Computed values

Compound; Symmetry; experiment; Functional; Calculated VBM–CBM gap [eV]
Hg2Nb2O7; Fd-3m; band gap = 1.8 eV (n-type electrode); an optimally tuned hybrid with spin-orbit coupling; 2.0
BeTe; P4_2/mnm, #136; BeTe (zincblende, F-43m): band gap = 2.7 eV; HSE06; 2.6
Al2MgO4; Imma, #74; -; HSE06; 6.7
Sn2SeS; R3m; -; HSE06; 0.3